Calculated properties

NbGe2 [I4/mmm] was studied in PBE (remark: without LO-TO splitting), where its highest zone-center phonon frequency equals 214 cm-1.
SnO2 [P3221] was studied in PBE, where its computed smallest direct gap equals 1.882 eV. When SnO2 (rutile, P42/mnm) is measured, the band gap is 3.6 eV (single crystal).
GeGa4Te7 [P-3m1] was studied in rev-vdW-DF2, where its volume equals 26.6 Å³/atom.
Within r2SCAN+D3(BJ), ReTaW2S8 [P-6m2] (-1% uniaxial strain along [11-20]) is found to have a net magnetic moment of 0.06 μB/atom.
ordered CdSi0.5Ge0.5As2 [I-4] was studied in B3LYP, where its computed smallest direct gap equals 1.125 eV.
Within r2SCAN, ordered Ta0.4Nb0.6N [C2/m] is found to have a formation energy of -1.11 eV/atom.
A free-standing 2D crystal of CdCl2 was studied in PBEsol, where its lattice constant a equals 3.815 Å, its mean distance to the nearest neighbour equals 2.630 Å and its height between the outermost atoms equals 2.876 Å.
Within PBE, AlSc2YN4 [I4/mmm] (-1.2% uniaxial strain along [001]) is found to have a computed band gap of 0.38 eV.
Within GFN1-xTB (tight binding), ordered Sn0.125Si0.875 [P-43m] (-1% biaxial strain in the (001) plane) is found to have an energy relative to the unstrained cell of 1.748 meV/atom and a mean in-plane stress, positive in tension of -1.237 GPa.
Within PBEsol, CsCdI2Br [Pmmm] (-1.2% uniaxial strain along [010]) is found to have an energy relative to the unstrained cell of 0.813 meV/atom and a uniaxial stress, positive in tension of -0.548 GPa.
1T-TiSe2 (at 1 GPa) was studied in vdW-DF-C09, where its lowest optical phonon at the zone centre (negative if imaginary) equals 143.8 cm⁻¹.
Within PET-OMat-S (machine-learned potential), GeSi2N4 [I-42d] is found to have a volume of 10.4 Å³/atom.
Within PBEsol, TaYO4 [P-4m2] is found to have a volume of 11.2 Å³/atom. Experiment gives TaYO4 (P2/c) a volume of 12.21 Å³/atom (diffraction).
ordered Hf0.5Zr0.5SiO4 [I-4m2] (+2.4% uniaxial strain along [100]) was studied in PET-MAD-S 1.6 (machine-learned potential), where its energy relative to the unstrained cell equals 6.785 meV/atom and its uniaxial stress, positive in tension equals 8.035 GPa.
Within PBEsol, KLi2AsO4 [I-42m] is found to have a mean electron effective mass of 0.54 m_e.
ZnCoCs6Cl10 [I-42m] (at 3 GPa) was studied in MACE-MPA-0 (machine-learned potential), where its volume equals 30.8 Å³/atom.
Within LAK, Ga2Y [P6/mmm] (-1.5% uniaxial strain along [0001]) is found to have a density of states within about 0.2 eV of the Fermi level of 0.380 states/eV per atom, a mean Fermi velocity of 6.856 10⁵ m/s, an energy relative to the unstrained cell of 2.231 meV/atom and a uniaxial stress, positive in tension of -1.976 GPa.
SnPbCs2I6 [P4/m] (-3.6% biaxial strain in the (001) plane) was studied in PBEsol, where its volume equals 43.8 Å³/atom.
LiZn4PBi2 [P4/mmm] was studied in PBEsol, where its lattice constant a equals 4.274 Å, its lattice constant c equals 11.60 Å, its density equals 5.622 g/cm³, its mean distance to the nearest neighbour equals 2.613 Å, its shortest distance from Zn to its first shell of neighbours equals 2.552 Å and its longest distance from Zn to its first shell of neighbours equals 3.022 Å.
Within PBEsol, A7 Sb is found to have a volume of 29.6 Å³/atom. As measured, it has a volume of 29.99 Å³/atom (78 K, diffraction).
Within HSE06, sellaite (MgF2) (-2.4% biaxial strain in the (001) plane) is found to have a computed band gap of 9.51 eV. In experiments on unstrained MgF2 (P42/mnm), the band gap is 12.4 eV (reflectance).
Mo2N [I41/amd] (+2% biaxial strain in the (001) plane) was studied in MACE-MPA-0 (machine-learned potential), where its energy relative to the unstrained cell equals 13.60 meV/atom and its mean in-plane stress, positive in tension equals 7.980 GPa.
perovskite VYO3 [Pnma] (started as P21/c) was studied in PBEsol, where its density equals 5.706 g/cm³, its mean distance to the nearest neighbour equals 2.033 Å, its lattice constant a equals 5.581 Å, its lattice constant b equals 7.530 Å, its lattice constant c equals 5.203 Å and its shortest distance from V to another atom equals 1.981 Å. Measurements on it find a = 5.282, b = 5.614 Å (orthorhombic perovskite, single crystal, 300 K, Pbnm setting, diffraction, on the paper's own axes).
ordered Ba0.5Ca0.5TiO3 [Cmcm] (on the lattice of SrCaTi2O6) was studied in HSEsol, where its computed smallest direct gap equals 3.421 eV.
IrTe2 [C2/m] was studied in r2SCAN+rVV10 (remark: doubtful: it includes the strain energy of another functional's geometry), where its formation energy equals -0.36 eV/atom.
MoRuK2O6 [P4/mmm] was studied in PET-OMat-S (machine-learned potential), where its bulk modulus equals 158 GPa.
SnCo3W3GeSi2 [Pm] was studied in LDA, where its density of states within about 0.2 eV of the Fermi level equals 0.643 states/eV per atom.
Ti4C3N [Pm-3m] (-0.8% biaxial strain in the (001) plane) was studied in PBEsol, where its volume equals 9.6 Å³/atom.
ordered Sc0.875Ga0.125N [P-6m2] was studied in PET-OMAD-S (machine-learned potential), where its formation energy equals -1.74 eV/atom.
Within MS2, HgKAs [P6_3/mmc] (remark: doubtful: it includes the strain energy of another functional's geometry) is found to have a formation energy of -0.39 eV/atom.
Within Stillinger-Weber (force field), ordered ZnS0.25Se0.25Te0.5 [P3m1] is found to have an elastic constant C44 of 27.25 GPa, a Poisson's ratio (Hill average) of 0.325, a longitudinal speed of sound in a polycrystal of 5.009 km/s, a transverse speed of sound in a polycrystal of 2.553 km/s and an elastic Debye temperature of 291.6 K.
Within PBE, BAl3PSbAs2 [Amm2] is found to have a volume of 21.8 Å³/atom.